Calculated properties

[HSE] PtMn3N [P-4m2]: V/N = 13.3 Å³ per atom [measured: PtMn3N (Pm-3m): volume = 12.53 Å³/atom (diffraction)]
[r²SCAN] CdHgTeSe [Cm], on the lattice of MgHgTeSe: mean nearest-neighbour (NN) spacing = 2.676 Å, average of the 4 shortest interatomic distances from the Cd site = 2.702 Å
[r²SCAN+SOC] InPdPtSc [F-43m], -3.6% biaxial strain in the (111) plane, other dimensions held: average DOS within approximately ±0.2 eV of the Fermi level = 0.430 states/eV per atom, average Fermi velocity = 6.876 10⁵ m/s, elastic strain energy = 54.11 meV per atom, average in-plane stress (tensile positive) = -15.19 GPa
[PBE0] Cd4BeMgSe2Te4 [C2]: theoretical direct band gap = 2.381 eV
[r²SCAN+D3(BJ)-ATM] CuLi3 [Fm-3m]: enthalpy of formation = 0.05 eV/atom
[HSE] LaNaSe2 [R-3m]: theoretical band-gap energy = 2.89 eV
[GGA-PBEsol] ZnCd2MgS3O [Pm]: V/N = 20.1 Å³ per atom
[mBEEF] NbYN2 [P6_3/mmc]: V/N = 12.1 Å³ per atom